Calculated properties

| compound | symmetry | case | theory | remark | result | expt. |
|---|---|---|---|---|---|---|
| tetragonal SrKCl3 | P4/mbm | - | HSE06@PBE | - | calculated band gap 6.00 eV | - |
| monoclinic Zn3CdS4 | Cm | at 12 GPa | PET-MAD-S 1.6 (machine-learned potential) | - | volume 18.4 Å³/atom | - |
| rhombohedral B2NP | R3m | uniaxial [0001] strain of +2.4% | GFN1-xTB (tight binding) | - | energy relative to the unstrained cell 8.435 meV/atom; uniaxial stress, positive in tension 12.40 GPa | - |
| Au3NbSe4 | P-43m | - | r²SCAN | - | bulk modulus 34 GPa | - |
| Ni3Ag3Sn2 | P-4m2 | - | GGA-PBE | - | density 9.583 g/cm³; mean distance to the nearest neighbour 2.709 Å; lattice constant a 4.316 Å; lattice constant c 6.857 Å; mean distance from the Ag site to its 12 nearest neighbours 2.871 Å | - |
| rhombohedral TiZrN2 | R-3m | - | GGA-PBEsol | - | energy of formation -1.92 eV/atom | - |
| trigonal ZnCoO2 | P3m1 | biaxial ε∥ = +1.5%, (0001) plane | GGA-PBE | not the ground state | calculated band gap 0.00 eV | - |
| trigonal InAgB2C2 | P-3m1 | at 3 GPa | GGA-PBE | - | volume 11.3 Å³/atom | - |
| wurtzite SiGe | - | uniaxial [0001] strain of -3.6% | MACE-MPA-0 (machine-learned potential) | without LO-TO splitting | top optical phonon 333 cm-1 | Si0.5Ge0.5 (diamond-type random alloy, Fd-3m): highest zone-centre phonon 490 cm⁻¹ (film, 300 K, Raman scattering) |
| monoclinic W2Ta3C5 | C2/m | biaxial ε∥ = -4.5%, (001) plane | GGA-PBEsol | - | density of states within about 0.2 eV of the Fermi level 0.362 states/eV per atom; energy relative to the unstrained cell 108.7 meV/atom; mean in-plane stress, positive in tension -36.80 GPa | - |
| monoclinic In2Sc3N5 | C2/m | +1% [001] uniaxial strain, lateral dimensions fixed | GGA-PBEsol | - | mean distance to the nearest neighbour 2.241 Å; shortest distance from Sc to its first shell of neighbours 2.208 Å; longest distance from Sc to its first shell of neighbours 2.303 Å | - |
| orthorhombic iron selenide | Cmme | uniaxial [010] strain of +1.5% | r2SCAN+rVV10 | - | density of states within about 0.4 eV of the Fermi level 0.332 states/eV per atom; largest spin moment on one atom 2.725 μB | - |
| monoclinic Sn2GeSi | P2_1/m | - | r²SCAN | - | lowest optical phonon at the zone centre (negative if imaginary) 47.64 cm⁻¹ | - |
| scheelite-type silver pertechnetate | - | uniaxial [001] strain of +2% | optB88-vdW | - | calculated band gap 1.47 eV | - |
| monoclinic Mo2SSe2Te | Cm | at 2 GPa | PBE+D3(BJ) | - | lattice constant a 25.79 Å; lattice constant b 3.274 Å; lattice constant c 5.664 Å; density 7.254 g/cm³; mean distance to the nearest neighbour 2.512 Å; shortest distance from Mo to its first shell of neighbours 2.411 Å | - |
| orthorhombic Ta4Si3Ge | Pmmm | at 10 GPa | GGA-PBEsol | - | calculated band gap 0.00 eV | - |
| rhombohedral TiSi4C5 | R3m | biaxial ε∥ = +1%, (0001) plane | GGA-PBEsol | - | calculated smallest direct gap 1.461 eV | - |
| As2SeTe2 | - | sheet, on the lattice of Sb2SeTe2 | GGA-PBEsol | - | mean distance to the nearest neighbour 2.851 Å; height between the outermost atoms 6.183 Å; mean distance from the As site to its 6 nearest neighbours 2.856 Å | - |
| tetragonal NbTi3N4 | I4/mmm | biaxial ε∥ = -0.5%, (110) plane | GGA-PBE | - | volume 9.8 Å³/atom | - |
| hexagonal HgCuNa | P-6m2 | - | RPBE | doubtful: it relaxed to a cell whose proportions differ from the given one's by over 8% | elastic constant C13 31.73 GPa; elastic constant C33 28.37 GPa; elastic constant C44 16.99 GPa; Poisson's ratio (Hill average) 0.306; longitudinal speed of sound in a polycrystal 2.826 km/s; transverse speed of sound in a polycrystal 1.493 km/s | - |
| monoclinic AlBP2 | Cm | - | LDA | - | energy of formation -0.07 eV/atom | - |
| olivine-type lithium iron arsenate | - | - | PBE+U | - | lattice constant a 10.75 Å; lattice constant b 6.156 Å; lattice constant c 4.948 Å | - |
| Fe3Co10Pt | P3m1 | +1% biaxial strain in the (0001) plane | GGA-PBEsol | - | net moment 1.68 μB/atom | - |
| orthorhombic HgCd2S2Se | Imm2 | - | Stillinger-Weber (force field) | - | volume 25.9 Å³/atom | - |
| rhombohedral SbBN2 | R3m | - | GGA-PBE | - | density of states within about 0.2 eV of the Fermi level 0.240 states/eV per atom; mean Fermi velocity 4.779 10⁵ m/s | - |
| cubic ZnAc2Ge | Fm-3m | lattice fixed to that of Ac2ZnSn | PET-OMat-S (machine-learned potential) | - | shear modulus (Hill average) 14.26 GPa; Young's modulus (Hill average) 37.31 GPa; elastic constant C11 49.56 GPa; elastic constant C12 23.87 GPa; elastic constant C44 15.29 GPa; Poisson's ratio (Hill average) 0.308 | - |
| tungsten diselenide | - | atomically thin sheet | GFN1-xTB (tight binding) | without LO-TO splitting | top optical phonon 310 cm-1 | - |
| monoclinic Sn2Ge3SiN8 | Cm | uniaxial [001] strain of +2.4% | PW91 | - | hole mass (harmonic mean over directions) 0.840 m_e | - |
| orthorhombic TiGeO4 | Cmmm | - | GGA-PBEsol | - | volume 9.9 Å³/atom | - |
| BaSrHf2O6 | P4/mmm | +1.2% uniaxial strain along [110] | PET-OMat-S (machine-learned potential) | - | volume 14.6 Å³/atom | - |
| Ti3VO8 | C2/m | -1.5% biaxial strain in the (100) plane | GGA-PBEsol | - | longest distance from Ti to its first shell of neighbours 1.984 Å; strain normal to the (100) plane 1.881 % | - |
| cubic Sn12Fe4Er | Im-3 | - | GGA-PBE | - | energy of formation 0.08 eV/atom | - |